DFT results

RbNa2SbSe4 (space group I-42m, #121) by HSEsol => calculated VBM–CBM gap 2.57 eV
Ba2Ge3 (space group Cmcm) by r²SCAN => calculated VBM–CBM gap 0.00 eV
SrInP (space group Pnma) by HSE => calculated VBM–CBM gap 0.00 eV
Ba2YV3O11 (space group P2_1/c, #14) by r2SCAN+U => calculated VBM–CBM gap 3.90 eV
Ca3Se2Cl2 (space group R-3m) by HSE => calculated VBM–CBM gap 3.74 eV
MnSb2O6 (space group P321) by HSE => calculated VBM–CBM gap 2.28 eV; vs measured: MnSb2O6 (P321): band gap 1.78 eV (nanostructure, photoacoustic spectroscopy)
Ba2SrSc2O6 (space group I4/mmm, #139) by r²SCAN => calculated VBM–CBM gap 3.02 eV
ordered In0.25Ga0.75N (space group Cm, #8) by HSE => calculated VBM–CBM gap 2.22 eV; vs measured: In0.25Ga0.75N (alloy, wurtzite, P63mc): band gap 2.71 eV (film, spectroscopic ellipsometry)
Li2MnN2 (space group Ibam, #72) by r²SCAN => calculated VBM–CBM gap 0.58 eV
Al31ReO48 (space group R3, #146) by HSE => calculated VBM–CBM gap 2.19 eV
ZnMoO4 (space group P2/c, #13) by HSE => calculated VBM–CBM gap 3.56 eV; vs measured: band gap 3.22 eV (wolframite)
LiLaW2O8 (space group P-1, #2) by HSE => calculated VBM–CBM gap 5.18 eV
CdAlAsSe (space group R3m, #160) by HSE => calculated VBM–CBM gap 0.00 eV
Ti3VMo (space group P2_1/m, #11), non-spin-polarized by r²SCAN => calculated VBM–CBM gap 0.00 eV
Ti3AlB4 (space group Pmmm, #47) by r²SCAN => calculated VBM–CBM gap 0.00 eV
ErIrO4 (space group P2_1/c, #14) by r²SCAN (remark: 4f levels left out) => calculated VBM–CBM gap 0.17 eV